Simulation summary

Formula, Symmetry, Case, Functional, Volume [Å³/atom], experiment
C10H6N2O4, P-1, at 4.5 GPa, PET-OMat-S+D3(BJ) (machine-learned potential), 8.2, C10H6N2O4 (P-1) at ambient pressure: volume = 10.78 Å³/atom (diffraction)
Al7PN2Sb4, R3m, -, DFT-PBEsol, 21.9, -
hcp Nb, P63/mmc, -, SCAN, 18.4, Nb (Im-3m): volume = 17.98 Å³/atom (diffraction)
Sc2AuGa3, "P3m1, No. 156", -, DFT-r2SCAN, 18.3, -